Calculated properties

Task: estimate the DFT-r2SCAN result for Sr₃Sn₂O₇ (space group Cmc2₁, No. 36) (temperature: 300).
Answer: r2SCAN-BTE phonon thermal conductivity at 300 K, maximised over all directions 2.88 W m⁻¹ K⁻¹, isotope-pure κ_ph at T = 300 K, averaged over directions (BTE, r2SCAN) 2.55 W m⁻¹ K⁻¹, four-phonon scattering fraction for heat-carrying modes at 300 K from the Boltzmann transport equation with r2SCAN 13.0 %, phonon mean free path at 50% cumulative lattice thermal conductivity at 300 K (BTE, r2SCAN) 30.1 nm, κ_ph,a (300 K, r2SCAN BTE) 2.15 W m⁻¹ K⁻¹ and r2SCAN lattice thermal conductivity κ_L in the b direction at 300 K from the phonon Boltzmann equation 2.59 W m⁻¹ K⁻¹

Task: estimate the r2SCAN+rVV10 result for Y₃GaO₆ (space group Cmc2₁, No. 36).
Answer: r2SCAN-BTE phonon thermal conductivity at 300 K, maximised over all directions 8.33 W m⁻¹ K⁻¹

Task: estimate the r2SCAN+rVV10 result for GaAlSb₂ (space group P4̄m2, No. 115) (temperature: 300).
Answer: r2SCAN-BTE phonon thermal conductivity at 300 K, maximised over all directions 43.42 W m⁻¹ K⁻¹, isotope-pure κ_ph at T = 300 K, averaged over directions (BTE, r2SCAN) 42.86 W m⁻¹ K⁻¹, four-phonon scattering fraction for heat-carrying modes at 300 K from the Boltzmann transport equation with r2SCAN 21.0 %, phonon mean free path at 50% cumulative lattice thermal conductivity at 300 K (BTE, r2SCAN) 1115.9 nm, κ_ph,a (300 K, r2SCAN BTE) 43.42 W m⁻¹ K⁻¹ and r2SCAN lattice thermal conductivity κ_L in the b direction at 300 K from the phonon Boltzmann equation 43.42 W m⁻¹ K⁻¹

Task: estimate the DFT-r2SCAN result for HgIn₄P₄S (space group R3m, No. 160).
Answer: r2SCAN-BTE phonon thermal conductivity at 300 K, maximised over all directions 5.98 W m⁻¹ K⁻¹

Task: estimate the r2SCAN+rVV10 result for Y₂TeS₂ (space group Immm, No. 71).
Answer: r2SCAN-BTE phonon thermal conductivity at 300 K, maximised over all directions 5.72 W m⁻¹ K⁻¹

Q: What does DFT-r2SCAN give for zinc cyanamide (space group I4̄2d, No. 122)?
A: The r2SCAN-BTE phonon thermal conductivity at 300 K, maximised over all directions is 6.47 W m⁻¹ K⁻¹.

Q: What does DFT-r2SCAN give for La₂Be₂GeO₇ (space group P4̄2₁m, No. 113)?
A: The r2SCAN-BTE phonon thermal conductivity at 300 K, maximised over all directions is 7.06 W m⁻¹ K⁻¹.

Task: estimate the r2SCAN+rVV10 result for Cd₄Se₃S (space group Pmn2₁, No. 31).
Answer: r2SCAN-BTE phonon thermal conductivity at 300 K, maximised over all directions 4.90 W m⁻¹ K⁻¹

Q: What does DFT-r2SCAN give for ferroelectric perovskite cadmium titanate (space group Pna2₁, No. 33)?
A: The r2SCAN-BTE phonon thermal conductivity at 300 K, maximised over all directions is 3.67 W m⁻¹ K⁻¹.

Q: What does r2SCAN+rVV10 give for Hf₂N₂S (space group Immm, No. 71)?
A: The r2SCAN-BTE phonon thermal conductivity at 300 K, maximised over all directions is 19.46 W m⁻¹ K⁻¹.

Task: estimate the r2SCAN+rVV10 result for Bi3InTe6 (space group Cm) (temperature: 300).
Answer: r2SCAN-BTE phonon thermal conductivity at 300 K, maximised over all directions 1.01 W m⁻¹ K⁻¹, isotope-pure κ_ph at T = 300 K, averaged over directions (BTE, r2SCAN) 0.78 W m⁻¹ K⁻¹, four-phonon scattering fraction for heat-carrying modes at 300 K from the Boltzmann transport equation with r2SCAN 10.9 % and phonon mean free path at 50% cumulative lattice thermal conductivity at 300 K (BTE, r2SCAN) 22.7 nm

Q: What does DFT-r2SCAN give for CuBe₂GaSe₄ (space group I4̄2m, No. 121)?
A: The r2SCAN-BTE phonon thermal conductivity at 300 K, maximised over all directions is 17.79 W m⁻¹ K⁻¹ and the r2SCAN gain in phonon thermal conductivity at 300 K with all elements monoisotopic is 4.3 %.

Task: estimate the DFT-r2SCAN result for LiCuIn₂Te₄ (space group I4̄, No. 82).
Answer: r2SCAN-BTE phonon thermal conductivity at 300 K, maximised over all directions 6.04 W m⁻¹ K⁻¹

Q: What does r2SCAN+rVV10 give for AgMgGaSe₃ (space group Cm, No. 8)?
A: The r2SCAN-BTE phonon thermal conductivity at 300 K, maximised over all directions is 2.04 W m⁻¹ K⁻¹.

Task: estimate the r2SCAN+rVV10 result for KYTe₂ (space group R3̄m, No. 166).
Answer: r2SCAN-BTE phonon thermal conductivity at 300 K, maximised over all directions 4.20 W m⁻¹ K⁻¹

Task: estimate the DFT-r2SCAN result for SrPbGeO5 (space group P-1) (temperature: 300).
Answer: r2SCAN-BTE phonon thermal conductivity at 300 K, maximised over all directions 1.93 W m⁻¹ K⁻¹, isotope-pure κ_ph at T = 300 K, averaged over directions (BTE, r2SCAN) 1.67 W m⁻¹ K⁻¹, four-phonon scattering fraction for heat-carrying modes at 300 K from the Boltzmann transport equation with r2SCAN 18.0 %, phonon mean free path at 50% cumulative lattice thermal conductivity at 300 K (BTE, r2SCAN) 6.5 nm, κ_ph,a (300 K, r2SCAN BTE) 1.82 W m⁻¹ K⁻¹ and r2SCAN lattice thermal conductivity κ_L in the b direction at 300 K from the phonon Boltzmann equation 1.64 W m⁻¹ K⁻¹

Q: What does r2SCAN+rVV10 give for stannite CuZn₂GaSe₄?
A: The r2SCAN-BTE phonon thermal conductivity at 300 K, maximised over all directions is 10.85 W m⁻¹ K⁻¹.

Q: What does r2SCAN+rVV10 give for Ga₄SnSb₂S (space group I4̄2m, No. 121)?
A: The r2SCAN-BTE phonon thermal conductivity at 300 K, maximised over all directions is 9.90 W m⁻¹ K⁻¹.

Task: estimate the r2SCAN+rVV10 result for HgCdTe₂ (space group P4̄m2, No. 115).
Answer: r2SCAN-BTE phonon thermal conductivity at 300 K, maximised over all directions 0.92 W m⁻¹ K⁻¹

Q: What does DFT-r2SCAN give for Cu₂HgSiSeS₃ (space group Cm, No. 8)?
A: The r2SCAN-BTE phonon thermal conductivity at 300 K, maximised over all directions is 1.60 W m⁻¹ K⁻¹.

Q: What does r2SCAN+rVV10 give for CaCd2ZnSe4 (space group I-42m)?
A: The r2SCAN-BTE phonon thermal conductivity at 300 K, maximised over all directions is 1.93 W m⁻¹ K⁻¹.

Q: What does DFT-r2SCAN give for ZnBe₃Se₄ (space group P4̄3m, No. 215)?
A: The r2SCAN-BTE phonon thermal conductivity at 300 K, maximised over all directions is 28.81 W m⁻¹ K⁻¹.

Q: What does DFT-r2SCAN give for ZnGa₂SiAs₄ (space group I4̄2m, No. 121)?
A: The r2SCAN-BTE phonon thermal conductivity at 300 K, maximised over all directions is 25.02 W m⁻¹ K⁻¹.

Task: estimate the r2SCAN+rVV10 result for Ag2HgSiTe4 (space group I-4) (temperature: 300).
Answer: r2SCAN-BTE phonon thermal conductivity at 300 K, maximised over all directions 0.38 W m⁻¹ K⁻¹, isotope-pure κ_ph at T = 300 K, averaged over directions (BTE, r2SCAN) 0.38 W m⁻¹ K⁻¹, four-phonon scattering fraction for heat-carrying modes at 300 K from the Boltzmann transport equation with r2SCAN 34.5 %, phonon mean free path at 50% cumulative lattice thermal conductivity at 300 K (BTE, r2SCAN) 5.6 nm, κ_ph,a (300 K, r2SCAN BTE) 0.38 W m⁻¹ K⁻¹ and r2SCAN lattice thermal conductivity κ_L in the b direction at 300 K from the phonon Boltzmann equation 0.38 W m⁻¹ K⁻¹

Task: estimate the DFT-r2SCAN result for Rb2HfO3 (space group Pnma) (temperature: 300).
Answer: r2SCAN-BTE phonon thermal conductivity at 300 K, maximised over all directions 1.90 W m⁻¹ K⁻¹, isotope-pure κ_ph at T = 300 K, averaged over directions (BTE, r2SCAN) 1.11 W m⁻¹ K⁻¹, four-phonon scattering fraction for heat-carrying modes at 300 K from the Boltzmann transport equation with r2SCAN 31.8 %, phonon mean free path at 50% cumulative lattice thermal conductivity at 300 K (BTE, r2SCAN) 2.1 nm, κ_ph,a (300 K, r2SCAN BTE) 1.90 W m⁻¹ K⁻¹ and r2SCAN lattice thermal conductivity κ_L in the b direction at 300 K from the phonon Boltzmann equation 0.65 W m⁻¹ K⁻¹

Task: estimate the DFT-r2SCAN result for Sc₄Al₄O₁₁ (space group P1, No. 1).
Answer: r2SCAN-BTE phonon thermal conductivity at 300 K, maximised over all directions 10.24 W m⁻¹ K⁻¹

Task: estimate the r2SCAN+rVV10 result for Sr3(BO3)P (space group P63/mmc).
Answer: r2SCAN-BTE phonon thermal conductivity at 300 K, maximised over all directions 3.48 W m⁻¹ K⁻¹

Task: estimate the DFT-r2SCAN result for Ga₂AlN₃ (space group Imm2, No. 44).
Answer: r2SCAN-BTE phonon thermal conductivity at 300 K, maximised over all directions 149.62 W m⁻¹ K⁻¹ and r2SCAN gain in phonon thermal conductivity at 300 K with all elements monoisotopic 7.9 %

Task: estimate the DFT-r2SCAN result for CaMgGe₂O₆ (space group C2/c, No. 15).
Answer: r2SCAN-BTE phonon thermal conductivity at 300 K, maximised over all directions 7.41 W m⁻¹ K⁻¹

Q: What does r2SCAN+rVV10 give for CuIn₃Sb₂Te₂ (space group P4̄m2, No. 115)?
A: The r2SCAN-BTE phonon thermal conductivity at 300 K, maximised over all directions is 7.62 W m⁻¹ K⁻¹.

Q: What does DFT-r2SCAN give for defect chalcopyrite ZnGa2Te4 (space group I-4)?
A: The r2SCAN-BTE phonon thermal conductivity at 300 K, maximised over all directions is 6.29 W m⁻¹ K⁻¹.

Task: estimate the DFT-r2SCAN result for thortveitite (scandium disilicate) (temperature: 300).
Answer: r2SCAN-BTE phonon thermal conductivity at 300 K, maximised over all directions 10.44 W m⁻¹ K⁻¹, isotope-pure κ_ph at T = 300 K, averaged over directions (BTE, r2SCAN) 9.70 W m⁻¹ K⁻¹, four-phonon scattering fraction for heat-carrying modes at 300 K from the Boltzmann transport equation with r2SCAN 15.3 %, phonon mean free path at 50% cumulative lattice thermal conductivity at 300 K (BTE, r2SCAN) 46.1 nm, κ_ph,a (300 K, r2SCAN BTE) 9.85 W m⁻¹ K⁻¹ and r2SCAN lattice thermal conductivity κ_L in the b direction at 300 K from the phonon Boltzmann equation 8.76 W m⁻¹ K⁻¹
Experimentally, it has a thermal conductivity of 9.3 W/(m K) (polycrystal, 295 K, steady-state thermoreflectance).